Simulation summary

Within PET-OMAD-S (machine-learned potential), AuRhSe2 (P6_3/mmc) (sheared by +6.75% between the [0001] and [11-20] axes) is found to have a strain energy per atom of 4.865 meV/atom and a shear stress of 1.031 GPa.
YMn2Co2 (I4/mmm) (-1% biaxial strain in the (110) plane) was studied in r2SCAN meta-GGA (remark: doubtful), where its relative change in the (110) interplanar spacing equals 0.764 %.
PdPt (Amm2) (in the NiPt lattice) was studied in r2SCAN meta-GGA, where its mean distance to the closest neighbouring atom equals 2.639 angstrom and its mean distance d_avg of the 12 nearest atoms from the Pd site equals 2.658 angstrom.
SiO2 (P6222) (-1.6% uniaxial strain along [0001]) was studied in non-SCC DFTB (tight binding), where its mean atomic volume equals 13.0 Å^3/atom. When unstrained SiO2 (P6222) is measured, the volume is 13.23 Å³/atom (diffraction).
C4H4N8O2 (P2_1/c) (-2.4% [001] uniaxial strain) was studied in r2SCAN meta-GGA, where its theoretical minimum vertical band gap equals 2.590 eV.
Within DFT (PBEsol), zinc gallium selenide (ZnGa2Se4) (Fd-3m) (-3% [110] uniaxial strain) is found to have a theoretical energy band gap of 0.30 eV. In the lab, unstrained ZnGa2Se4 (phase not stated) shows a band gap of 2.2 eV (298 K, approximate value).
Within r2SCAN meta-GGA, Au3V (Pm-3m) (parallel spins) is found to have a magnetization M of 0.90 Bohr magnetons per atom.
Ag3Au2Y3 (P-62m) (+3% strain along [11-20], no Poisson relaxation) was studied in SevenNet-l3i5 (machine-learned potential), where its strain energy per atom equals 6.432 meV/atom and its tension-positive uniaxial stress equals 2.834 GPa.
Al6SSe5 (P3m1) was studied in GLLB-SC, where its theoretical minimum vertical band gap equals 3.563 eV.
Within evGW0@r2SCAN, HfO7SnSr3 (I4mm) is found to have a theoretical energy band gap of 5.17 eV.
Within rev-vdW-DF2+SOC, CoInMgZr (F-43m) (in the MgZrIrIn lattice) (remark: doubtful) is found to have an electron band mass of 1.28 m₀.
C10H10O4Te2 (P-1) was studied in rVV10 (remark: doubtful), where its electron band mass equals 1.58 m₀.
Within r2SCAN meta-GGA, NiWSe4 (P2/c) (-0.75% uniaxial strain along [100]) is found to have a maximum first-shell bond length around nickel of 2.452 angstrom and an average transverse strain of 0.290 %.
Within PBEsol+SOC, tetrataenite (FeNi) (sheared by +2.25% between the [001] and [100] axes) is found to have a magnetization M of 1.57 Bohr magnetons per atom. When unstrained Fe0.5Ni0.5 (alloy, Fm-3m) is measured, the saturation moment per atom is 1.69 μB (experimental value quoted from Swartzendruber et al.).
IGZO (InGaZnO4) (R3m) (biaxial ε_∥ = +1%, (10-10) plane) was studied in r2SCAN meta-GGA, where its theoretical minimum vertical band gap equals 1.634 eV. Measurements on unstrained InGaZnO4 (R-3m) find a band gap of 3.27 eV (powder, optical gap).
Within rev-vdW-DF2, BiPTeZn (R-3m) (biaxial ε_∥ = -1%, (0001) plane) is found to have a mean atomic volume of 25.8 Å^3/atom.
Sn4Zn3PbSe2Te6 (Pm) was studied in DFT (PBEsol), where its enthalpy of formation equals -0.27 eV per atom.
Within DFT (PBEsol), BrNaO2 (C2/c) is found to have a static dielectric constant of 5.8.
IrO6PtRa (P312) was studied in r2SCAN meta-GGA, where its magnetization M equals 0.33 Bohr magnetons per atom.
Within MACE-MPA-0 (machine-learned potential), Al2Co4NiPt (Cmmm) is found to have a mean atomic volume of 12.2 Å^3/atom.
Within r2SCAN+D3(BJ), As6BGa2Sb3 (P3m1) is found to have a near-Fermi-level density of states (DOS, window half-width ≈ 0.4 eV) of 0.275 states/eV per atom.
Within DFT (PBEsol), Ca2GeHfO6 (I4/m) is found to have a mean atomic volume of 11.6 Å^3/atom.
Al3Co2 (P-3m1) was studied in HSE12, where its near-Fermi-level density of states (DOS, window half-width ≈ 0.2 eV) equals 0.439 states/eV per atom.
Within PET-OMAD-S (machine-learned potential), AsHgSbSr2 (Cmc2_1) (biaxial ε_∥ = +0.5%, (001) plane) is found to have a mean atomic volume of 30.3 Å^3/atom.